Calculated properties

crystal & symmetry & case & method & remark & result & expt. \\
\hline
HfTaC2 & P4/mmm & - & PBEsol & - & formation energy -0.8 eV/atom & - \\
κ-Fe$_{3}$AlC & - & -0.75% equibiaxial strain in (110) & AM05 & - & volume 10 Å³/atom & - \\
Ni-Ag-Zn compound NiAg$_{2}$Zn & P4/mmm, No. 123 & - & MACE-MPA-0 (machine-learned potential) & - & volume 15 Å³/atom & - \\
Sn$_{2}$Ge$_{2}$SeS$_{2}$Te & Pm, No. 6 & - & LDA & - & hole mass (harmonic mean over directions) 0.400 m_e & - \\
In$_{3}$GaTe$_{4}$ (indium gallium telluride) & I-42m, No. 121 & - & PET-MAD-S 1.6 (machine-learned potential) & - & lowest optical phonon at the zone centre (negative if imaginary) -32.50 cm⁻¹ & - \\
MgZnSiSe4 & C2/m & - & SevenNet-0 (machine-learned potential) & - & lowest optical phonon at the zone centre (negative if imaginary) -84.83 cm⁻¹ & - \\
WHfO$_{4}$ (tungsten hafnium oxide) & Cmmm, No. 65 & - & PET-OMAD-S (machine-learned potential) & - & lowest optical phonon at the zone centre (negative if imaginary) -62.37 cm⁻¹ & - \\
TaVO$_{5}$ (tantalum vanadium oxide) & P4/nmm, No. 129 & - & PBE & - & density 5.471 g/cm³; mean distance to the nearest neighbour 1.746 Å; lattice constant a 6.850 Å; lattice constant c 4.035 Å; mean distance from the V site to its 6 nearest neighbours 2.281 Å & - \\
TiHf$_{2}$C$_{2}$N & P3m1, No. 156 & - & revPBE & - & calculated band gap 0.0 eV & - \\
MgSnO$_{2}$ (magnesium tin oxide) & P-6m2, No. 187 & at the lattice parameters of MgZnO$_{2}$ & PBEsol & - & density of states within about 0.2 eV of the Fermi level 0.184 states/eV per atom; mean Fermi velocity 3.980 10⁵ m/s; elastic constant C11 214.2 GPa; elastic constant C12 490.8 GPa; elastic constant C13 152.2 GPa; elastic constant C33 500.2 GPa & - \\
MnO$_{2}$ (manganese oxide) & I4$_{1}$/amd, No. 141 & - & PBE & not the ground state & calculated band gap 0.0 eV & MnO2 (β): band gap = 0.26 eV (thermal gap from intrinsic conduction, intrinsic conductivity vs temperature) \\
Sc$_{2}$InN$_{3}$ (scandium indium nitride) & I4/mmm, No. 139 & -0.75% axial strain in the [001] direction & PBE & - & mean transverse strain 0.204 % & - \\
BiSbTe$_{3}$ & C2, No. 5 & - & WC & - & formation energy -0.1 eV/atom & - \\
InPbSi (indium lead silicide) & P6$_{3}$/mmc, No. 194 & P = 0.5 GPa & LDA & - & volume 23 Å³/atom & - \\
rutile SnO$_{2}$ & P4$_{2}$/mnm, No. 136 & - & r²SCAN+rVV10 & - & calculated band gap 1.6 eV & band gap = 3.5 eV (n-type electrode) \\
AuCuSn2 & P-3m1 & -3.6% uniaxial strain along [0001] & TPSS & - & density of states within about 0.2 eV of the Fermi level 0.312 states/eV per atom; mean Fermi velocity 11.70 10⁵ m/s & - \\
WMoN2 & P63/mmc & - & PBEsol & - & formation energy -0.5 eV/atom & - \\
FeVO$_{4}$ (iron vanadium oxide) & Cmcm, No. 63 & strained +1.5% in shear between [001] and [010] & AM05+U & not the ground state & magnetic moment 0.8 μB/atom & - \\
LiBiV$_{4}$O$_{12}$ (lithium bismuth vanadium oxide) & P-1, No. 2 & P = 10 GPa & LAK & - & volume 11 Å³/atom & - \\
Ta$_{3}$VC$_{2}$ (tantalum vanadium carbide) & P6$_{3}$/mmc, No. 194 & - & PBEsol & - & density 13.20 g/cm³; mean distance to the nearest neighbour 2.285 Å; lattice constant a 3.073 Å; lattice constant c 19.01 Å; mean distance from the V site to its 12 nearest neighbours 2.943 Å & - \\
W$_{3}$MoS$_{8}$ (tungsten molybdenum sulfide) & Imm2, No. 44 & -3% axial strain in the [100] direction & PBE+D3(BJ) & - & calculated band gap 0.9 eV & Mo0.25W0.75S2 (alloy, P63/mmc): optical gap = 1.9 eV (1 layer, reflectance contrast at room temperature) \\
Mn$_{2}$Co$_{4}$GeSb & R-3m, No. 166 & -2% equibiaxial strain in (0001) & LDA & - & lattice constant a 3.968 Å; lattice constant c 20.26 Å; density 9.739 g/cm³; mean distance to the nearest neighbour 2.417 Å; shortest distance from Ge to its first shell of neighbours 2.398 Å; longest distance from Ge to its first shell of neighbours 2.420 Å & - \\
Cu-Ni-Sn compound Cu$_{2}$NiSn & Pm, No. 6 & strained +4.5% in shear between [001] and [010] & LDA (VWN) & - & density of states within about 0.2 eV of the Fermi level 0.431 states/eV per atom & - \\
CsCl-type MgRh & Pm-3m & - & MACE-MPA-0 (machine-learned potential) & without LO-TO splitting & highest zone-center phonon 248 cm-1 & - \\
PtPd$_{2}$Ni$_{3}$Si$_{3}$ (platinum palladium nickel silicide) & Pm, No. 6 & -2% equibiaxial strain in (001) & r²SCAN+rVV10 & - & density of states within about 0.2 eV of the Fermi level 0.205 states/eV per atom & - \\
In$_{4}$BrSe$_{2}$S & Cm, No. 8 & - & PBE & - & volume 30 Å³/atom & - \\
Ag4PdAuSn2 & Pm & - & PBE & - & volume 19 Å³/atom & - \\
Sb$_{2}$S$_{3}$ & - & 2D sheet & HSE06@PBE & - & electron affinity 3.8 eV & - \\
Cs$_{2}$NaBr$_{3}$ (cesium sodium bromide) & P-3m1, No. 164 & - & HSE06@PBE & - & calculated smallest direct gap 5.207 eV & - \\
Ni4GeSi3 & R3 & - & vdW-DF-C09 & - & formation energy -0.4 eV/atom & - \\
VP$_{2}$O$_{7}$ & P2$_{1}$, No. 4 & -1.2% equibiaxial strain in (100) & PBE & - & longest distance from P to its first shell of neighbours 1.616 Å; strain normal to the (100) plane 0.545 % & - \\
Zn$_{2}$SSe & R3m, No. 160 & - & PBE & - & volume 22 Å³/atom & - \\